DFT results

According to MACE-MPA-0 (machine-learned potential), 6H-LiBa3Ru2O9 (remark: not the ground state) has an atomic volume of 14.3 Å3/atom. In the lab, it shows a volume of 13.65 Å³/atom (293 K, diffraction). According to CHGNet 0.3.0 (machine-learned potential), NaLiBa2As2 in P-62m (+3% biaxial strain in the (10-10) plane, other dimensions held) has a strain-induced change in total energy of 8.336 meV per atom and a mean biaxial stress (tension positive) of 1.400 GPa. At the PBE+D3(BJ) level, W4S7Se in Pm (-0.5% uniaxial strain along [010]) shows a longest Se–X distance (X = first-shell neighbor) of 2.531 Å and an average transverse strain of 0.082 %. According to PBE+D3(BJ), ScB3N4 in Imm2 has an atomic volume of 10.4 Å3/atom.